Computed values

GdFePt in Imma (+1.2% biaxial strain in the (001) plane) was studied in DFT-PBE, where its calculated electronic band gap equals 0.00 eV.
A two-dimensional (2D) nanosheet of Bi4GeSe8Sn (ε_biax = +0.5% in plane) was studied in vdW-DF-cx (remark: doubtful), where its E_vac − E_F equals 5.73 eV.
Within HSE06@PBE, Na2O5Si2 in No. 37 (-0.5% biaxial strain parallel to (001)) is found to have a calculated minimum direct band gap of 6.413 eV.
Within DFT-PBE, B2NbTa in No. 38 is found to have a volume of 11.5 Å³ per atom.
O3Sc2 in No. 191 was studied in DFT-PBEsol, where its volume equals 14.6 Å³ per atom. As measured, O3Sc2 (Ia-3) has a volume of 11.80 Å³/atom (diffraction).
Within DFT-PBEsol, a two-dimensional (2D) nanosheet of MoO2 is found to have an electron affinity χ of 5.67 eV.
Within DFT-r2SCAN, O8SiSnZn4 in No. 216 (under +3.6% shear between [110] and [001]) is found to have an elastic strain energy of 3.104 meV/atom and a τ of 2.596 GPa.
PbSeSnTe in No. 160 (-1.2% biaxial strain parallel to (0001)) was studied in DFT-PBEsol, where its volume equals 29.4 Å³ per atom.
Within DFT-PBEsol, GeHf2O8Si in No. 35 is found to have an effective mass of electrons of 0.63 m_e.
Within DFT-PBEsol, Al6GaN7 in No. 160 (-3% biaxial strain parallel to (0001)) is found to have an effective mass of electrons of 0.37 m_e.
Cd3Cl2Ga2O5 in No. 139 was studied in DFT (LDA) (remark: doubtful), where its average DOS within approximately ±0.4 eV of the Fermi level equals 0.047 states/eV per atom.
Mn12P7Y2 in No. 174 was studied in DFT-PBE, where its calculated gap between occupied and unoccupied bands at the sampled k-points (may overestimate the band gap, reported as 0 below 0.1 eV) equals 0.00 eV.
K2SbNbO6 in Pmm2 was studied in DFT (LDA), where its effective mass of electrons equals 0.23 m_e.
Within DFT-PBE, a two-dimensional (2D) nanosheet of Cl3Cr (ε_biax = +3% in plane) is found to have an electron affinity χ of 5.24 eV.
AuBi8Pd in No. 21 (uniaxially strained by -2.25% along [010]) was studied in DFT-PBEsol, where its maximum distance from Bi to its first-shell neighbors equals 3.623 Å and its average lateral strain equals 0.762 %.
omega-phase Ti was studied in SevenNet-l3i5 (machine-learned potential), where its volume equals 17.0 Å³ per atom. Measurements on Ti (P63/mmc) find a volume of 17.66 Å³/atom (diffraction).
Within HSE06+D3(BJ)-ATM, cubic double perovskite Ba2BiO6Ta is found to have a calculated minimum direct band gap of 3.672 eV. In experiments on Ba2BiO6Ta (R-3), the band gap is 3.2 eV (film, 40 nm, optical absorption).
MoSe4W in No. 59 (uniaxially strained by -3% along [001]) was studied in GFN1-xTB (tight binding), where its volume equals 18.9 Å³ per atom.
Within DFT-PBEsol, hexagonal diamond Si in P63/mmc (+1% uniaxial strain along [1-100]) (remark: without LO-TO splitting) is found to have a highest phonon wavenumber at q = 0 (without LO–TO splitting) of 501 cm⁻¹. As measured, unstrained Si (4-layer polytype, P63/mmc) has a highest zone-centre phonon of 516 cm⁻¹ (powder, Raman at room temperature).
Within DFT-PBEsol, HfNW in No. 8 is found to have a calculated electronic band gap of 0.00 eV.
Within DFT-r2SCAN, a two-dimensional (2D) nanosheet of Bi2InSbTe6 (remark: doubtful) is found to have a reciprocal of the direction-averaged inverse hole effective mass of 1.022 m_e.
MgSe4Zn3 in No. 156 (+3% biaxial strain parallel to (0001)) was studied in DFT-HSE06, where its calculated electronic band gap equals 2.19 eV.
Within DFT-PBE, ZrSi3C2Ge2 in Cm is found to have an average DOS within approximately ±0.2 eV of the Fermi level of 0.133 states/eV per atom.
NbS3Se3Sn2 in No. 156 (-3% biaxial strain parallel to (0001)) was studied in PBE+D3(BJ), where its calculated electronic band gap equals 0.00 eV.
Within PBE+D3(BJ), NaCl-type InTe is found to have a crystallographic density D_x of 6.802 g cm⁻³, a nearest-neighbor distance averaged over all atoms of 3.093 Å, a cell length a of 6.186 Å and a shortest interatomic distance involving In of 3.093 Å. As measured, it has a = 6.16 Å (NaCl type, made at high pressure and temperature). As measured, InTe (I4/mcm) has a density of 6.29 g/cm³ (298 K).
AlBNP in No. 187 was studied in PBE+D3, where its E_f equals -0.49 eV per atom.
D022 Al3Ti (4.5 GPa) was studied in PET-OMAD-S (machine-learned potential), where its lowest q = 0 optical phonon frequency ν_opt (minus sign if imaginary) equals 215.9 cm⁻¹.
Within DFT (LDA), BiSbTe3 in No. 160 is found to have a volume of 32.2 Å³ per atom.
zincblende InSb (-2% biaxial strain parallel to (111)) was studied in DFT-PBE, where its lowest q = 0 optical phonon frequency ν_opt (minus sign if imaginary) equals 168.9 cm⁻¹.
RuCoAl2 in P21 (+1.5% biaxial strain in the (100) plane) was studied in DFT (LDA), where its maximum distance from Ru to its first-shell neighbors equals 2.925 Å and its (100) out-of-plane strain equals -1.335 %.
Within SevenNet-l3i5 (machine-learned potential), Ag2Al3Cu3 in No. 187 is found to have an E_f of 0.04 eV per atom.
Cl2Hg in No. 166 was studied in DFT (LDA), where its lowest q = 0 optical phonon frequency ν_opt (minus sign if imaginary) equals 71.80 cm⁻¹.